DFT results

With vdW-DF-cx, we obtain for V2Ta2CN3 in Pmm2, no. 25 (remark: doubtful: it includes the strain energy of another functional's geometry) a formation energy of -0.95 eV atom⁻¹.
With r2SCAN+SOC, we obtain for MgRaPH in P3m1, no. 156 a theoretical electronic band gap of 2.34 eV.
With v2-sregTM, we obtain for GaIn4PSb4 in R3m, no. 160 an electronic density of states near the Fermi level (within about 0.2 eV) of 0.034 states/eV per atom.
With DFT-PBEsol, we obtain for Mg2SeTe in I-42d, no. 122 (-1.2% biaxial strain in the (001) plane) a softest optical mode frequency at q = 0 (negative if unstable) of 56.31 1/cm, a direction-averaged optical dielectric constant of 5.279, a directionally averaged long-wavelength refractive index of 2.297 and a birefringence n∥ − n⊥ relative to the optic axis of 0.011.
With PET-OMAD-S (machine-learned potential), we obtain for Ge4P5N3 in R3 a V/N of 14.0 Å³ per atom.
Calculations on Cd2ZnMgTe4 in Cm, no. 8 (+1.5% biaxial strain in the (010) plane) with GW (G0W0 from r2SCAN) yield a theoretical min. direct gap of 2.074 eV.
Calculations on PbSnO3 (lead metastannate) in R-3, no. 148 with DFT (r2SCAN) (remark: doubtful: two programs disagree under PBEsol) yield a ρ_calc of 7.131 g/cm3, a unit-cell parameter c of 20.45 Å and a Pb-site bond length averaged over the 6 nearest neighbours of 2.951 Å. Measurements on PbSnO3 (phase not stated) find a density of 8.1 g/cm³.
Calculations on SrTa2O6 in C2/m with DFT (r2SCAN) yield a ρ_calc of 6.811 g/cm3, an average nearest-neighbour interatomic distance of 1.951 Å, a lattice parameter a of 10.01 Å, a lattice parameter b of 3.870 Å, a unit-cell parameter c of 7.571 Å and a conventional unit-cell parameter β of 114.9 degrees.
Calculations on Cu2IrMg in P4/mmm, no. 123 with WC yield an electronic density of states near the Fermi level (within about 0.2 eV) of 0.526 states/eV per atom and an avg. Fermi velocity vF of 5.135 10⁵ m/s.
With DFT (r2SCAN), we obtain for AlTaSe4 in P2/c a softest optical mode frequency at q = 0 (negative if unstable) of 18.93 1/cm.
With DFT (r2SCAN), we obtain for Ga2MgSiO6 in I4/m, no. 87 (remark: without LO-TO splitting) a top zone-centre optical mode of 1237 1/cm.
With DFT-PBEsol, we obtain for C15 NbCr2 in Fd-3m (+2.4% uniaxial strain along [110], other dimensions held) an electronic density of states near the Fermi level (within about 0.2 eV) of 1.169 states/eV per atom, a strain energy Es of 7.967 meV/atom and a uniaxial stress (tension positive) of 7.755 GPa.
With PBEsol+DMFT, we obtain for TaNbMoP3 in R3 a theoretical electronic band gap of 0.00 eV.
With DFT (LDA), we obtain for NbTe (niobium monotelluride) in P-6m2, no. 187 a V/N of 20.7 Å³ per atom.
With MACE-MPA-0 (machine-learned potential), we obtain for TaScCa2O6 in I4/m, no. 87 a V/N of 12.7 Å³ per atom.
With DFT (LDA), we obtain for Hf4Se4TeS3 in P3m1, no. 156 (remark: doubtful: it includes the strain energy of another functional's geometry) a formation energy of -1.38 eV atom⁻¹.
With DFT (LDA), we obtain for B2Al2P3Sb in R3m a formation energy of -0.08 eV atom⁻¹.
With PET-OMAD-S (machine-learned potential), we obtain for AuIrCa in Imma, no. 74 a V/N of 18.8 Å³ per atom.
With rVV10, we obtain for WCl6 (tungsten(VI) chloride) in R-3, no. 148 (at 4 GPa) a V/N of 21.8 Å³ per atom. Measurements on WCl6 (R-3) at ambient pressure find a volume of 25.50 Å³/atom (diffraction).
Calculations on PdAl2 in Fm-3m with MEAM (force field) (remark: without LO-TO splitting) yield a top zone-centre optical mode of 334 1/cm.
With DFT (r2SCAN), we obtain for VPbO2H in P4/mmm, no. 123 (remark: not the ground state) a ρ_calc of 8.266 g/cm3, an average nearest-neighbour interatomic distance of 2.080 Å, a lattice parameter a of 3.970 Å, a unit-cell parameter c of 3.711 Å and a Pb-site bond length averaged over the 12 nearest neighbours of 2.747 Å.
With DFT (r2SCAN), we obtain for GaNiO3 in P63/mmc, no. 194 an electronic density of states near the Fermi level (within about 0.2 eV) of 0.248 states/eV per atom, a spin polarization near EF of 100 % and a maximum spin magnetic moment on a single atom of 1.033 Bohr magnetons.
Calculations on L12 Pd3V (+2.25% uniaxial strain along [111]) with MEAM (force field) (remark: not the ground state) yield a V/N of 14.6 Å³ per atom. As measured, unstrained Pd3V (I4/mmm) has a volume of 14.34 Å³/atom (diffraction).
With DFT-PBEsol, we obtain for AgRh2Ru in P4/mmm, no. 123 (remark: without LO-TO splitting) a top zone-centre optical mode of 254 1/cm.
Calculations on Sn4AuCo in P4/mmm, no. 123 with DFT (r2SCAN) yield an out-of-plane (c-axis) ρλ product of 13.77 10⁻¹⁶ Ω m².
Calculations on In2CuSrGe in I4mm, no. 107 (on the lattice of SrAuIn2Ge) with DFT (r2SCAN) yield a phonon contribution to the basal-plane electrical resistivity at 300 K of 11.28 μΩ·cm, a phonon-limited electrical resistivity ρc at 300 K of 47.26 μΩ·cm, an electron-phonon coupling strength λ of 0.243 and a mean free path of electrons at 300 K of 18.19 nm.
With hybrid DFT (HSE06), we obtain for zinc-blende ZnS a theoretical min. direct gap of 3.233 eV. In the lab, it shows a band gap of 3.68 eV (zincblende, 300 K).
Calculations on TiOsTe in F-43m with hybrid DFT (HSE06) yield a theoretical electronic band gap of 1.39 eV.
With DFT (r2SCAN), we obtain for In4PAs2Sb in I-42m, no. 121 a softest optical mode frequency at q = 0 (negative if unstable) of 51.70 1/cm, an orientation-averaged phonon thermal conductivity at 300 K of 15.64 W/m-K, a lattice thermal conductivity perpendicular to the c axis at 300 K of 15.77 W/m-K, a κL along the c axis at 300 K of 15.39 W/m-K and a directionally averaged lattice thermal conductivity at 300 K without isotope scattering of 15.69 W/m-K.
Calculations on Co2Zr2Ca in I4/mmm, no. 139 with PET-OMat-S (machine-learned potential) yield a V/N of 20.2 Å³ per atom.
With PET-OMat-S (machine-learned potential), we obtain for Zn7CdS4Se4 in P3m1, no. 156 a V/N of 22.6 Å³ per atom.
With DFT (r2SCAN), we obtain for defect chalcopyrite zinc gallium telluride a formation energy of -0.47 eV atom⁻¹.